{"formula": "indium monoselenide (InSe)", "case": "freestanding sheet, uniaxial strain of +2.4% in the sheet plane, transverse to the shortest primitive vector, no Poisson relaxation", "xc": "DFT (PBEsol)", "electron effective mass [m0]": 0.17}
{"formula": "orthorhombic tungsten phosphide (WP)", "sg": "Pnma, #62", "case": "lattice parameters set to FeP values", "experiment": "unstrained WP (B31, Pnma): band gap 0 eV (a metal, no gap)", "xc": "DFT (PBEsol)", "calculated E_gap [eV]": 0.0}
{"formula": "hexagonal Ta3CN2", "sg": "P-6m2, #187", "xc": "MACE-MPA-0 (machine-learned potential)", "E_f [eV/atom]": -0.8}
{"formula": "Mn2Ir3Au3", "sg": "P-4m2", "xc": "DFT (PBEsol)", "calculated E_gap [eV]": 0.0}
{"formula": "cubic InAu", "sg": "Pm-3m, #221", "xc": "DFT (PBE)", "remark": "doubtful: it includes the strain energy of another functional's geometry", "relative energy E_rel (reference: Cmmm structure) [meV per atom]": 19.55}
{"formula": "Ga2AlP3", "sg": "Imm2", "xc": "SevenNet-0 (machine-learned potential)", "average volume per atom [Å^3/atom]": 21}
{"formula": "monoclinic Ti2ZrHfO8", "sg": "C2/m, #12", "case": "-0.75% axial strain in the [001] direction", "xc": "DFT (PBE)", "average volume per atom [Å^3/atom]": 12}
{"formula": "tetragonal GeSi7", "sg": "I-42m, #121", "xc": "DFT (PBEsol)", "B0 [GPa]": 91}
{"formula": "CsH2PO4", "sg": "P21/m", "case": "+0.75% biaxial strain in the (001) plane", "xc": "DFT (PBE)", "ΔE vs. the undeformed cell [meV per atom]": 0.105, "average in-plane stress (tensile positive) [GPa]": 0.357}
{"formula": "rhombohedral Ta4Li2O11", "sg": "R-3c, #167", "xc": "r2SCAN meta-GGA", "average volume per atom [Å^3/atom]": 12}
{"formula": "trigonal Al5BN6", "sg": "P3m1, #156", "case": "external pressure of 2.5 GPa", "xc": "PBE0@PBE", "calculated lowest direct bandgap [eV]": 6.353}
{"formula": "cubic VCaO3", "sg": "Pm-3m, #221", "case": "external pressure of 2.5 GPa", "xc": "BLYP", "electronic DOS in a window of about ±0.2 eV centered on the Fermi energy [states/eV per atom]": 0.338, "spin polarization near the Fermi level [%]": 14.76, "largest atomic spin magnetic moment [μ_B]": 0.320}
{"formula": "2H-tungsten diselenide", "case": "+2% biaxial strain parallel to (0001)", "xc": "PET-OMat-S+D3(BJ) (machine-learned potential)", "frequency of the lowest Γ-point optical mode (negative values denote imaginary frequencies) [cm-1]": 21.48}
{"formula": "alpha-germanium telluride", "case": "external pressure of 6 GPa", "experiment": "GeTe (Fm-3m) at ambient pressure: volume 27.27 Å³/atom (diffraction)", "xc": "r2SCAN meta-GGA", "average volume per atom [Å^3/atom]": 25}
{"formula": "monoclinic Zr8CN7", "sg": "C2/m, #12", "xc": "PET-MAD-S 1.6 (machine-learned potential)", "remark": "without LO-TO splitting", "highest-frequency Γ mode without LO–TO splitting [cm-1]": 567}
{"formula": "WMoO6", "case": "sheet, +0.75% biaxial strain in its plane", "xc": "PET-OMat-S (machine-learned potential)", "ΔE vs. the undeformed cell [meV per atom]": 1.482, "mean normal membrane stress (tension positive) [N/m]": 1.714}